Simulation summary

NbW2 in No. 139, -1.6% biaxial strain in the (001) plane
functional: DFT-PBE
remark: without LO-TO splitting
highest Γ-point phonon frequency: 244 cm-1

Cs2S in P63/mmc, on the lattice of Cs2Se
functional: B3LYP
theoretical VBM–CBM gap: 3.44 eV

FeB in Pnma, -1.5% uniaxial strain along [100]
functional: DFT-PBEsol
magnetic moment: 0.54 μ_B/atom
lab value: unstrained FeB (beta-FeB type, Pnma): saturation moment per atom 0.55 μB (4 K, magnetometry)

VNBr in No. 65, at 6 GPa
functional: DFT-PBE
electronic DOS in a window of about ±0.2 eV centered on the Fermi energy: 0.417 states/eV per atom
spin polarization ratio near the Fermi energy: 57.66 %
maximum site-projected spin moment: 0.729 μB

Mo3Ag in Pm-3n
functional: DFT-r2SCAN
remark: doubtful: it includes the strain energy of another functional's geometry
ΔE_f: 0.44 eV/atom

Ge4STe3 in No. 6
functional: GW (G₀W₀@PBE)
remark: doubtful
theoretical lowest direct band-gap energy E_dir: 0.300 eV

CoFe in No. 166
functional: DFT-PBEsol
volume: 10.3 A^3/atom
lab value: CoFe (Pm-3m): volume 11.66 Å³/atom (diffraction)

AgCuSn in No. 107, at 16 GPa
functional: PBEsol+D3(BJ)
theoretical VBM–CBM gap: 0.00 eV

CuNiMn4O8 in No. 216
functional: MACE-MPA-0 (machine-learned potential)
volume: 11.3 A^3/atom

NbW5 in No. 65
functional: DFT-PBEsol
ΔE_f: -0.03 eV/atom

Cs2LiAsI6 in No. 123, +1% biaxial strain in the (001) plane
functional: DFT-PBEsol
relative change in the (001) interplanar spacing: -0.771 %

NaH4BO4 in P21/c
functional: PBE+D3(BJ)
shortest center-to-vertex distance in the Na coordination polyhedron: 2.292 Å
first-shell Na bond distance (max.): 2.495 Å

ZrMoCSi in No. 160
functional: DFT-r2SCAN
ΔE_f: -0.42 eV/atom

alpha-GaAsO4, +2% biaxial strain in the (0001) plane
functional: HSE06@PBE
theoretical lowest direct band-gap energy E_dir: 4.946 eV

SnPtS4 in P3m1, -0.8% biaxial strain in the (0001) plane
functional: PBE+D3(BJ)
E(ε) − E(0): 1.523 meV/atom
average in-plane stress (tensile positive): -1.494 GPa

Nb8AsP7 in C2, +1.5% biaxial strain in the (001) plane
functional: PET-MAD-S 1.6 (machine-learned potential)
volume: 16.6 A^3/atom

GdGa2AlO6 in No. 8
functional: DFT-PBE
average Gd-site bond length (6 nearest neighbors): 2.280 Å

Ti3Co3Ge2Si in P-6
functional: PET-OMat-S (machine-learned potential)
lowest optical-branch frequency at the BZ center (negative for an imaginary mode): 45.78 cm-1

K2TaNbO6 in No. 123, at 8 GPa
functional: DFT-PBEsol
remark: without LO-TO splitting
highest Γ-point phonon frequency: 876 cm-1

Sn2S3Se, free-standing 2D crystal, +6% uniaxial strain along a shortest lattice vector, other dimensions held
functional: DFT-r2SCAN
E(ε) − E(0): 28.54 meV/atom
uniaxial stress (tension positive): 3.547 N/m

MgCd2HgTe4 in Cm, +2.4% uniaxial strain along [001], other dimensions held
functional: DFT-PBEsol
harmonic mean of the directional hole effective masses: 0.159 mₑ
E(ε) − E(0): 3.387 meV/atom
σ (uniaxial, tension positive): 1.428 GPa

MgCdZnO3 in No. 1, P1 order with 69% unlike pairs
functional: DFT-PBEsol
harmonic mean of the directional hole effective masses: 0.523 mₑ
energy relative to the Cm ordering with 50% unlike pairs: -18.77 meV/atom

Hf3ZrN2 in No. 38, +0.75% biaxial strain in the (100) plane
functional: SevenNet-l3i5 (machine-learned potential)
E(ε) − E(0): 1.500 meV/atom
average in-plane stress (tensile positive): 2.024 GPa

TaTiCN in No. 156
functional: optB86b-vdW
DOS(E_F): 0.432 states/eV per atom